First-principles data

We ran r2SCAN+U and HSE06 on GaCoAg2F7 (space group Imma) (remark: has imaginary modes) and found that its high-frequency dielectric constant is 2.46, its refractive index is 1.57, its birefringence Δn is 0.010, its optical reflectivity at photon energies below E_g is 0.049, its high-frequency polarizability α_∞ is 11.4 Å³ per formula unit and its maximum polar-mode LO frequency ω_LO is 586 1/cm.
We ran r2SCAN+U on CrCaP2O7 (space group P-1) and found that its Ca phonon band center is 196 1/cm, its Cr phonon band center is 229 1/cm, its P phonon band center is 645 1/cm and its O phonon band center is 519 1/cm.
When electrons as charge carriers in PdCs2F6 (space group Fm-3m) is calculated with r2SCAN + SOC (remark: The electrons are so heavy that they may hop rather than move in bands, which the calculation assumes), the highest power factor normalised by the relaxation time at 300 K is 11 ×10¹⁰ W/(m K² s), the highest power factor normalised by the relaxation time at 600 K is 11 ×10¹⁰ W/(m K² s) and the highest power factor normalised by the relaxation time at 900 K is 9.0 ×10¹⁰ W/(m K² s).
When Fe2ZnF6 (space group P42/mnm) is calculated with r2SCAN+U, the mass-specific isochoric heat capacity at 298 K is 0.666 J g⁻¹ K⁻¹.
We ran r2SCAN+rVV10 on In2ZnSe2S2 (space group C2) (temperature: 600 K) and found that its phonon frequency below which 50% of the heat is carried is 34 1/cm and its phonon frequency below which 90% of the heat is carried is 70 1/cm.
We ran HSE06 + SOC on electrons as charge carriers in Al4GeO8 (space group C2/m) and found that its Seebeck coefficient at 600 K and a carrier concentration of 1e+18 cm⁻³ is -472 uV/K, its Seebeck coefficient at 600 K and a carrier concentration of 1e+19 cm⁻³ is -277 uV/K and its Seebeck coefficient at 600 K and a carrier concentration of 1e+20 cm⁻³ is -109 uV/K.
When SrZnOSe (space group P63mc) is calculated with r²SCAN, the largest longitudinal piezoelectric stress constant is 0.42 C/m², the longitudinal d_max is 5.7 pC/N, the maximum shear piezoelectric coefficient d is 13.0 pC/N, the hydrostatic d coefficient magnitude is 1.6 pC/N, the longitudinal g_max is 65.2 mV m/N and the maximum thickness-mode electromechanical coupling coefficient k_t² is 1.8 %.
When TaAg3Te4 (space group P-43m) (temperature: 300 K) is calculated with r2SCAN+rVV10, the frequency at which the normalised accumulated lattice thermal conductivity for 100 nm crystallites reaches 50% is 23 1/cm and the frequency at which the normalised accumulated lattice thermal conductivity for 100 nm crystallites reaches 90% is 45 1/cm.
When Ni3Rb2S4 (space group Fmmm) (temperature: 300 K) is calculated with r²SCAN, the grain-interior phonon thermal conductivity parallel to a at 100 nm grain size is 3.8 W/(m·K), the lattice thermal conductivity κ_L of an individual 100 nm crystallite along the b axis is 3.4 W/(m·K) and the phonon thermal conductivity in the c direction inside one 100 nm grain is 0.44 W/(m·K).
We ran r2SCAN+rVV10 on UCs2Te3 (space group C2/m) and found that its abs(m_spin) on U (SOC) is 2.02 Bohr magnetons.
When Fe2Mg3O7 (space group Cmc21) (temperature: 300 K) is calculated with r2SCAN+U, the phonon frequency below which 50% of the heat is carried is 73 1/cm and the phonon frequency below which 90% of the heat is carried is 281 1/cm.
When Bi2ErO4I (space group P4/mmm) (temperature: 300 K) is calculated with r²SCAN, the median heat-carrier speed in the most thermally conductive direction is 1.7 km s⁻¹ and the median lifetime of phonons carrying heat along the best-conducting direction is 9.6 ps.
When CoWP2 (space group P63/mmc) is calculated with r²SCAN, the plasma frequency along the a axis is 4.1 eV and the Drude plasma energy ħω_p in the c direction is 5.2 eV.
We ran r²SCAN on MnZn4OS4 (space group Cm) (temperature: 300 K) and found that its lattice thermal conductivity is 11 W/(m·K), its lattice thermal conductivity without isotope scattering is 11 W/(m·K), its κ_L at 100 nm grain size is 5.1 W/(m·K), its lattice thermal diffusivity α_L is 5.4 mm²/s, its constant-volume volumetric heat capacity ρc_v is 2.04 MJ/(m³ K) and its specific-heat-weighted anharmonic phonon linewidth in percent of frequency is 2.4.
When MoVF6 (space group R-3) is calculated with r2SCAN+U, the percentage change in lattice constant a for a volume change of 1% is 0.54 and the linear strain along c (%) per 1% increase in volume is -0.07.
In experiments on Ca2Ta2O7 (Fd-3m), the volume is 12.67 Å³/atom (diffraction). We ran r²SCAN on Ca2Ta2O7 (space group C2/m) and found that its cell volume per atom is 16.0 Å³ per atom.
When FeOSe (space group P21/c) is calculated with r²SCAN, the Fe phonon band center is 158 1/cm, the O phonon band center is 312 1/cm and the Se phonon band center is 156 1/cm.
We ran r²SCAN on CrOSe (space group C2/m) and found that its max. phonon frequency is 618 1/cm, its maximum longitudinal phonon frequency at the Gamma point is 580 1/cm, its centroid of the phonon DOS is 283 1/cm, its first-moment Debye temperature is 543 K, its max. phononic bandgap width is 0 1/cm and its ZPE is 52.6 meV/atom.
When InAg2Nd (space group Fm-3m) is calculated with r²SCAN, the 1D u_rms(Nd) at 0 K is 0.038 Å, the 1D u_rms(Ag) at 0 K is 0.049 Å and the 1D u_rms(In) at 0 K is 0.041 Å.
We ran HSE06 + SOC on electrons as charge carriers in orthorhombic beryllium silicon nitride and found that its Seebeck coefficient at 600 K and a carrier concentration of 1e+18 cm⁻³ is -548 uV/K, its Seebeck coefficient at 600 K and a carrier concentration of 1e+19 cm⁻³ is -352 uV/K, its Seebeck coefficient at 600 K and a carrier concentration of 1e+20 cm⁻³ is -169 uV/K and its Seebeck coefficient at 600 K and a carrier concentration of 1e+21 cm⁻³ is -82 uV/K.
When half-Heusler NiMgSb is calculated with r²SCAN, the mean force-constant self-term for Mg is 84 N/m, the mean force-constant self-term for Ni is 104 N/m and the mean force-constant self-term for Sb is 129 N/m.
We ran r²SCAN on Co3ScC (space group Pm-3m) (remark: without LO-TO splitting) and found that its ω_max(Γ) is 614 1/cm.
When mobile holes (h⁺) in monopotassium phosphoramidate (space group P21/c) is calculated with r2SCAN + SOC (remark: The holes are so heavy that they may hop rather than move in bands, which the calculation assumes), the Seebeck coefficient at 600 K and a carrier concentration of 1e+18 cm⁻³ is 837 uV/K, the Seebeck coefficient at 600 K and a carrier concentration of 1e+19 cm⁻³ is 638 uV/K, the Seebeck coefficient at 600 K and a carrier concentration of 1e+20 cm⁻³ is 440 uV/K and the Seebeck coefficient at 600 K and a carrier concentration of 1e+21 cm⁻³ is 238 uV/K.
When ErFe2B2 (space group I4/mmm) is calculated with r²SCAN, the percentage change in lattice constant a for a volume change of 1% is 0.20 and the linear strain along c (%) per 1% increase in volume is 0.59.